Simulation summary

CdI2-type hafnium(IV) selenide; HSE06+D3(BJ); calculated electronic band gap: 1.16 eV; vs measured: band gap = 1.13 eV (1T octahedral layered)
ordered Al0.125In0.75Ga0.125N (space group P3m1), same cell size and shape as ScIn6GaN8; HISS; calculated electronic band gap: 1.66 eV
YGaO2S (space group P4mm); QSGW; calculated electronic band gap: 4.69 eV
RbBaAgVSe4 (space group I-4); HSE06 (remark: doubtful); calculated electronic band gap: 0.67 eV